DFT results

NaBiSe₂ in Imma, no. 74 by PET-OMat-S (machine-learned potential) -> bulk modulus K 35 GPa
LaRh₃ in R-3m, no. 166, at 12 gigapascals by DFT-PBE -> computed band gap E_g 0.00 eV [experiment: LaRh3 (phase not stated) at ambient pressure: band gap = 0 eV (a metal, no gap)]
wurtzite boron nitride, ε = +3% along [0001], all other strain components zero by DFT-PBEsol -> avg. NN distance r_NN 1.564 Å, min. N–1NN distance 1.564 Å, longest N bond length in the first coordination shell 1.625 Å
Ge₃Si₃N₈ in Pm, no. 6, +1.5% biaxial strain parallel to (001), zero out-of-plane strain by DFT-r2SCAN -> hole conductivity effective mass (directional harmonic mean) 1.215 m₀, strain energy per atom 7.753 meV per atom, mean in-plane normal stress in the tension-positive convention 7.562 GPa
CaGeF₄ in P4/nmm, no. 129 by PBE+D3(BJ) -> unit-cell edge length a 4.131 Å, c lattice constant 9.693 Å, crystal density 3.789 g/cm^3, avg. NN distance r_NN 2.132 Å
ScNbSe₃ in R-3, no. 148, in the ScNbTe₃ lattice by DFT-PBE -> avg. NN distance r_NN 2.680 Å, mean distance d_avg of the 4 nearest atoms from the Se site 2.781 Å
InGa₂AlO₆ in R3, no. 146, +2.4% biaxial strain parallel to (0001) by DFT-PBEsol -> conduction-band effective mass 0.22 m₀
CsKNiF₆ in F-43m, no. 216 by PBE+U -> conduction-band effective mass 3.62 m₀
HgCd4S4Se in I-4m2 by DFT (LDA) -> hole conductivity effective mass (directional harmonic mean) 0.158 m₀
trimanganese tellurate in R-3, no. 148, +2% biaxial strain parallel to (0001) by LDA+U (remark: not the ground state) -> magnetic moment per atom 1.50 Bohr magnetons per atom
AuGaF₄ in Cmmm, no. 65, in the AuScF₄ lattice by PBE+D3(BJ) -> conduction-band effective mass 0.57 m₀
MgGeO₂ in C2/m, no. 12 by GLLB-SC (remark: doubtful: the k-points may have missed a band edge, or a crossing of bands) -> conduction-band effective mass 0.60 m₀
ZrTiCl8 in P2, +1.5% biaxial strain in the (001) plane by DFT (LDA) -> conduction-band effective mass 4.34 m₀
ScGaN2 in R-3m, on the lattice of ScInN2 by DFT-PBE (remark: doubtful) -> conduction-band effective mass 0.56 m₀
ZnHgSSe in Pmm2, no. 25, -1.5% biaxial strain parallel to (001) by revPBE -> V/N 25.5 Å³/atom
YZnGaO₄ in R3m, no. 160 by BLYP (remark: doubtful: it includes the strain energy of another functional's geometry) -> ΔH_f -2.43 eV/atom
AlNi in P3m1, no. 156 by PET-OMat-S (machine-learned potential) -> V/N 12.8 Å³/atom [experiment: AlNi (Pm-3m): volume = 11.96 Å³/atom (diffraction)]
RhCuAl in Imma, no. 74, at 12 gigapascals by DFT-PBEsol -> unit-cell edge length a 4.469 Å, cell length b 5.337 Å, c lattice constant 6.523 Å, crystal density 8.257 g/cm^3, avg. NN distance r_NN 2.437 Å, mean distance d_avg of the 6 nearest atoms from the Rh site 2.480 Å
MgZr₂O₅ in Cmcm, no. 63 by SevenNet-l3i5 (machine-learned potential) -> V/N 14.0 Å³/atom
Ca₄IBr₇ in Cm, no. 8 by DFT-r2SCAN -> ΔH_f -2.37 eV/atom
vanadium(IV) oxide in P4₂/mnm, no. 136, in the SnO₂ lattice by DFT (LDA) -> electronic density of states near the Fermi level (within about 0.2 eV) 1.062 states/eV per atom, near-E_F spin polarization 99.98 %, largest atomic spin magnetic moment 1.110 μB
barium ferroniobate in Amm2, no. 38, +1.6% biaxial strain parallel to (001) by DFT-PBEsol -> magnetic moment per atom 0.43 Bohr magnetons per atom
Na₂SnCSiO₇ in P2₁/m, no. 11 by DFT-PBEsol -> unit-cell edge length a 5.277 Å, cell length b 6.648 Å, c lattice constant 9.122 Å, crystal density 3.288 g/cm^3, avg. NN distance r_NN 1.656 Å, conventional unit cell angle β 91.55 degrees
Hf₃Ti₂N₅ in Immm, no. 71 by DFT (LDA) -> electronic density of states near the Fermi level (within about 0.2 eV) 0.345 states/eV per atom
Sr₃CoFe₂O₆ in P4/mmm, no. 123 by DFT-PBEsol -> crystal density 5.768 g/cm^3, avg. NN distance r_NN 2.078 Å, unit-cell edge length a 3.826 Å, c lattice constant 10.41 Å, mean distance d_avg of the 4 nearest atoms from the Co site 1.913 Å
WFeB in Fmmm, no. 69 by PET-OMat-S (machine-learned potential) -> V/N 11.1 Å³/atom
YFe₅ in P6/mmm, no. 191, -3% biaxial strain parallel to (0001) by DFT-r2SCAN -> magnetic moment per atom 1.80 Bohr magnetons per atom
beta-Y2Si2O7 in C2/m, +1.6% uniaxial strain along [001] by MACE-MPA-0 (machine-learned potential) -> V/N 13.5 Å³/atom [experiment: unstrained Y2Si2O7 (C2/m): volume = 12.91 Å³/atom (100 K, diffraction)]
alpha-cristobalite silicon(IV) oxide in P4₁2₁2, no. 92 by non-SCC DFTB (tight binding) -> ΔE relative to Ima2 0.500 meV per atom
CoPt₂NiSi₄ in Pm, no. 6, uniaxial strain ε = -1% along [001] by MACE-MPA-0 (machine-learned potential) -> V/N 13.5 Å³/atom
MgCu7S6Se2 in P3m1 by PET-MAD-S 1.6 (machine-learned potential) -> V/N 18.5 Å³/atom
sodium lanthanum titanate in I-42m, no. 121 by DFT-PBE (remark: doubtful) -> hole conductivity effective mass (directional harmonic mean) 2.031 m₀